Calculated properties

SnSi5C6 (P3m1), -1.2% biaxial strain in the (0001) plane by GLLB-SC -> electron effective mass m* 0.54 m_e
Nb1 Si2 Ti1 (Pmmm, no. 47), uniaxial strain ε = +3% along [010] by PBE -> cell volume per atom 15 Å^3/atom
ordered ZnSe0.4Te0.6 (R3m, no. 160), +1% (10-10) biaxial strain by Stillinger-Weber (force field) -> E_strained − E_unstrained 1.756 meV per atom, average in-plane normal stress (+ tensile, − compressive) 1.063 GPa
Cd1 Mo1 O6 S1, isolated sheet by r2SCAN+rVV10 -> electron affinity 5.8 eV
cadmium telluride (P6422, no. 181), uniaxial strain ε = +1% along [0001] by Stillinger-Weber (force field) -> E_strained − E_unstrained 0.275 meV per atom, uniaxial stress σ (positive in tension) 0.279 GPa
Au1 Ga1 Te2 (Cmmm, no. 65), ordering with P4/mmm symmetry, 67% of pairs unlike by PBE -> density 8.700 g/cc, avg. NN distance r_NN 2.904 angstrom
lithium iron(III) oxide (R3m, no. 160) by MACE-MPA-0 (machine-learned potential) (remark: not the ground state) -> lowest zone-center optical phonon frequency (negative if imaginary) 144.4 cm⁻¹
ordered Sn0.5Si0.5C (P3m1, no. 156), cell parameters taken from PbSiC2 by HSE06@PBE -> calculated electronic band gap 1.9 eV
zinc selenide by LDA -> calculated electronic band gap 1.1 eV; vs measured: band gap 2.67 eV (cubic, 300 K)
TaWS2Se2 (Pm) by rSCAN -> mean density of states in a window of roughly ±0.4 eV centred on E_F 0.329 states/eV per atom
Hg2SSe (P3m1) by PBE -> E_f -0.2 eV/atom
magnesite (MgCO3) (R-3c), +2% biaxial strain in the (0001) plane by PBE -> lowest zone-center optical phonon frequency (negative if imaginary) 196.7 cm⁻¹, direction-averaged optical dielectric constant 2.742, isotropically averaged refractive index n(λ → ∞) 1.656, Δn (n_e − n_o) -0.203; vs measured: unstrained MgCO3 (magnesite, R-3c): refractive index 1.65 (at 589 nm, mean of the principal indices), size of the birefringence 0.191 (at 589 nm)
PdCoO2 delafossite, uniaxial strain ε = -1.5% along [11-20] by PBEsol -> average lateral strain 0.377 %
Ba1 Ga1 Ge1 H1 (P3m1, no. 156) by PET-MAD-S 1.6+D3(BJ) (machine-learned potential) -> E_f -0.6 eV/atom
Ni2 Pd1 Pt1 (Pmmm, no. 47) by PBEsol -> cell volume per atom 13 Å^3/atom
TiSnS4 (I-4m2) by HSE06 -> calculated smallest direct gap 1.329 eV
copper antimony diselenide (R3m, no. 160) by MACE-MPA-0 (machine-learned potential) (remark: without LO-TO splitting) -> ω_max(Γ) 178 cm⁻¹; vs measured: CuSbSe2 (Pnma): highest zone-centre phonon 223.1 cm⁻¹ (film, far-infrared FTIR)
ordered Ti0.5Zr0.5N (P4/mmm, no. 123) by revTPSS -> cell volume per atom 11 Å^3/atom
ordered Ge0.5Si2.5N4 (I-4, no. 82) by GFN1-xTB (tight binding) -> cell volume per atom 11 Å^3/atom
Au3 Li4 Nb1 O8 (C2/m, no. 12) by SevenNet-l3i5 (machine-learned potential) -> lowest zone-center optical phonon frequency (negative if imaginary) -134.5 cm⁻¹
cesium silver bismuth bromide double perovskite, (001) plane strained biaxially by -2.4%, remaining dimensions unchanged by HSE06 -> calculated electronic band gap 1.9 eV; vs measured: unstrained Cs2AgBiBr6 (double perovskite, Fm-3m): band gap 2.1 eV (single crystal, indirect)
Au2 In3 Sn1 (R3m, no. 160), uniaxial strain ε = +1% along [1-100] by PBEsol -> cell volume per atom 24 Å^3/atom
Ca2AuAlO4 (P4/mmm) by RPBE -> cell volume per atom 14 Å^3/atom
HfZrTi2Si8 (Cm), at 6 GPa by LDA -> calculated electronic band gap 0.0 eV
O8 Si1 Sn2 Ti1 (P3m1, no. 156), at 2 GPa by HSEsol -> calculated smallest direct gap 4.995 eV
ordered Mg0.6Zn0.4O (R-3m, no. 166) by PBE0+D4 -> calculated electronic band gap 5.0 eV
GaAl6As7 (R3m), +3.38% shear strain between [0001] and [1-100] by PBE -> harmonic mean of the directional hole effective masses 0.204 m_e, E_strained − E_unstrained 3.036 meV per atom, shear stress σ_s 1.233 GPa
titanium orthosilicate (P2, no. 3) by PBE (remark: doubtful) -> electron effective mass m* 5.71 m_e
ordered W0.5Mo0.5N (P3m1, no. 156), -0.8% (0001) biaxial strain by r2SCAN -> mean density of states in a window of roughly ±0.2 eV centred on E_F 0.320 states/eV per atom, E_strained − E_unstrained 3.415 meV per atom, average in-plane normal stress (+ tensile, − compressive) -6.544 GPa
Br6 K3 La1 (Fm-3m, no. 225) by vdW-DF-cx -> E_f -2.1 eV/atom
Cr4 Mg1 O8 (F-43m, no. 216) by MACE-MPA-0 (machine-learned potential) -> cell volume per atom 11 Å^3/atom
ordered W0.5Mo0.5O3 (P4mm, no. 99), -2% (001) biaxial strain by PBEsol -> E_strained − E_unstrained 13.93 meV per atom, average in-plane normal stress (+ tensile, − compressive) -7.673 GPa